[BEEF-vdW] TaRu₇ (P6̄m2, No. 187): mass per unit volume = 12.79 g/cm³, decomposition energy ΔE_d (compound minus competing phases) = 26 meV/atom, N(E_F) = 1.12 per eV per atom
[r²SCAN, against HSE06's band edges] rock-salt zinc oxide (Fm3̄m, No. 225), F in an interstitial position (Fᵢ): donor ionization energy = 0.56 eV, acceptor ionization energy ΔE_A from the valence band edge = 2.17 eV, deepest defect level measured from the nearest band edge = 0.56 eV
[r²SCAN] potassium trimolybdate (C2/c, No. 15): formation energy = -2.21 eV/atom
[r²SCAN] anticotunnite magnesium silicide, C in an interstitial position (Cᵢ): interstitial carbon binding energy = -1.76 eV, V(host + one C atom) − V(host) = 6.4 Å³, M_tot(host cell + one C atom) − M_tot(host cell) = 0.00 Bohr magnetons
[r²SCAN+rVV10] O3-potassium chromium disulfide (remark: the magnetic order is undecided): largest local moment = 2.83 Bohr magnetons, μ_0M_s = 0.43 T, energy of the lowest non-ferromagnetic order relative to the ferromagnetic state = 0.0 meV per magnetic atom; vs experimental value: ordered moment = 3.04 μB (powder, for Cr, neutron diffraction)
[learned potential, on a structure that it relaxed and DFT didn't] WMn₃Ni₁₂ (Im3̄m, No. 229), (1 1 1) surface plane, slab: large: machine-learning force field (MLFF) adsorption energy ΔE_ads of Cl at a geometry relaxed only with the MLFF = -1.77 eV
[r²SCAN] Mg₂Cu (Fddd, No. 70), (1 3 3) surface plane: surface energy = 1.07 J/m2
[r²SCAN] Tm₂PdAs (P2₁/m, No. 11): cell volume per atom = 21.5 A^3/atom
[r²SCAN] ordered Hf₀.₅Zr₂.₅Si₂ (P4/m, No. 83), (1 2 1) surface plane: surface energy = 2.01 J/m2
[r²SCAN] Mn₃Zn₁₁ (Cmmm, No. 65): bulk modulus K = 94 GPa
[B3LYP] ScIn₇Ga₂₄O₄₈ (Cm, No. 8): formation energy = -1.91 eV/atom
[r²SCAN] RaSr₇Al₁₂O₂₄Se₂ (R3m, No. 160), (112̄0) surface plane: ionisation energy = 3.25 eV